DFT results

Formula & Space group & Case & Theory & Remark & Result & measured \\
\hline
Bi$_{2}$Sb$_{2}$S$_{3}$Se$_{3}$ & Cm & neutral antisite Se on the Bi sublattice (SeBi) (next to 3 S and 3 Se), 30-atom simulation cell & PBE+D3(BJ) & - & average displacement of first-nearest-neighbor atoms away from the defect site -0.089 Å; max. displacement of host atoms 0.307 Å & - \\
ordered BiBr$_{1.5}$I$_{1.5}$ & Cm & free-standing 2D crystal, 1 ML & PBE0@PBE & doubtful & IP 7.57 eV & - \\
AgBiMo2O8 & I-4 & - & DFT (PBE) & - & mean atomic volume 13.9 A^3/atom & - \\
La$_{2}$AlFeO$_{6}$ & P4/mmm & - & DFT (r2SCAN) & - & maximum spin magnetic moment on a single atom 4.124 μ_B & - \\
barium disilicide (BaSi$_{2}$) & P6/mmm & - & DFT (PBEsol) & - & mean atomic volume 24.2 A^3/atom & volume 26.87 Å³/atom (diffraction) \\
BaPtP & P213 & - & DFT (r2SCAN) & - & a 6.567 Å & a = 6.533 Å (SrSi2-type derivative) \\
Ru$_{3}$Sb (111) surface & Pm-3m & t$_{film}$ = 6.8 Å & DFT (PBEsol) & - & specific surface energy 1.43 J m⁻² & - \\
ScSbSe$_{2}$Te & R3m & free-standing 2D crystal, 1 ML & PBE+D3(BJ) & - & cleaving energy 0.56 J m⁻² & - \\
hafnium oxide (HfO$_{2}$) & Pbca & (001) surface plane, t$_{film}$ = 5.0 Å & HSE06@PBE & - & theoretical electronic band gap 4.94 eV & HfO2 (phase not stated): band gap 6.0 eV (gate oxide) \\
ordered TiS$_{1.5}$Se$_{0.5}$ & Cm & free-standing 2D crystal, 1 ML & DFT (LDA) & - & cleaving energy 0.31 J m⁻² & - \\
BiSbSeTe2 & P-1 & neutral Sb interstitial, 30-atom cell & rev-vdW-DF2 & - & theoretical gap between the highest occupied and lowest unoccupied levels 0.000 eV & - \\
As$_{2}$S$_{2}$Te & I4$_{1}$md & - & r²SCAN+D3(BJ) & - & mean atomic volume 27.6 A^3/atom & - \\
zinc chloride (ZnCl$_{2}$) & R-3m & free-standing 2D crystal, 4-layer slab & RPBE+D3+U & - & cleaving energy 0.19 J m⁻² & - \\
HfNb$_{2}$Zr$_{3}$C$_{3}$N$_{3}$ (10-10) surface & P31m & t$_{film}$ = 4.8 Å & PET-OMAD-S (machine-learned potential) & - & specific surface energy 2.94 J m⁻² & - \\
ordered InSe$_{0.5}$S$_{0.5}$ & R3m & - & PBE0@PBE & - & theoretical smallest direct gap 1.567 eV & - \\
Ti$_{2}$Nb$_{2}$CN$_{3}$ & Pmmm & Sn substituting for Ti (SnTi) (next to 6 N), 1/8 substitution & DFT (LDA) & doubtful: it includes the strain energy of another functional's geometry & substitutional energy 6.49 eV & - \\
sodium tetraselenophosphate (Na$_{3}$PSe$_{4}$) & P-42$_{1}$c & (001) surface plane, t$_{film}$ = 11.2 Å & DFT (PBEsol) & - & theoretical electronic band gap 1.44 eV & - \\
Hf5ZrTiN7 & Cm & neutral N vacancy (site 7 of 7), 42-atom cell & DFT (r2SCAN) & - & DOS within ~0.4 eV of E$_{F}$ 0.323 states/eV per atom & - \\
GeSc2SeTe3 & Imm2 & (010) surface, 5.8 Å film & DFT (PBEsol) & - & E$_{vac}$ − E$_{CBM}$ 4.27 eV & - \\
NbWO$_{4}$ (100) surface & Cmmm & t$_{film}$ = 14.1 Å & DFT (r2SCAN) & - & DOS within ~0.2 eV of E$_{F}$ 0.515 states/eV per atom & - \\
NiAs-type ZrTe & P63/mmc & (11-20) surface, 3.7 Å film & DFT (PBE) & - & specific surface energy 0.72 J m⁻² & - \\
TiSiC$_{2}$ & P3m1 & Ta substituting for Ti (TaTi) (site 1 of 3), 1/9 substitution & DFT (PBE) & - & theoretical maximum bandgap in the neighbourhood of the Fermi energy 0.683 eV; theoretical gap between the highest occupied and lowest unoccupied levels 0.000 eV & - \\
zirconium monosulfide (ZrS) & P4/nmm & (001) surface plane, t$_{film}$ = 16.1 Å & DFT (LDA) & - & average distance from each atom to its closest neighbor 2.553 Å; separation of the film's two opposite outermost atomic planes 13.87 Å; closest atom–atom distance 2.511 Å & - \\
Mg2ZnCl6 & C2/m & - & HSE06@PBE & - & theoretical smallest direct gap 6.182 eV & - \\
In$_{6}$N$_{5}$As & R3 & - & DFT (r2SCAN) & - & theoretical gap between the highest occupied and lowest unoccupied levels 0.016 eV & - \\
ordered Ga$_{0.25}$Al$_{0.75}$ (100) surface & P2$_{1}$/m & t$_{film}$ = 13.3 Å & DFT (PBEsol) & - & workfunction 4.08 eV & - \\
zincblende indium phosphide & F-43m & Pb substituting for In (PbIn), 1/27 substitution & DFT (LDA) & doubtful: it includes the strain energy of another functional's geometry & substitutional energy 1.45 eV & - \\
SnTiS$_{4}$ & P-3m1 & vanadium substituting for Ti, 1/4 substitution & HSEsol & - & maximum spin magnetic moment on a single atom 1.491 μ_B & - \\
KH$_{3}$F$_{4}$ & R-3c & neutral vacant F site (VF) (next to 3 H), 32-atom simulation cell & HSE06@PBE & - & theoretical maximum bandgap in the neighbourhood of the Fermi energy 6.372 eV; theoretical gap between the highest occupied and lowest unoccupied levels 1.924 eV; total spin magnetic moment of the cell 1 μ_B; maximum spin magnetic moment on a single atom 0.061 μ_B & - \\
SiSn & Ama2 & - & DFT (PBE) & - & DOS within ~0.4 eV of E$_{F}$ 0.386 states/eV per atom & - \\
CdZnSeTe & R3m & (11-20) surface, 6.6 Å film & DFT (r2SCAN) & - & E$_{vac}$ − E$_{CBM}$ 3.80 eV & - \\
Bi$_{3}$SbTe$_{6}$ & - & Mn substituting for Bi (MnBi) (site 1 of 3) in a sheet, 1/6 substitution & PET-OMat-S (machine-learned potential) & - & substitutional energy 0.36 eV & - \\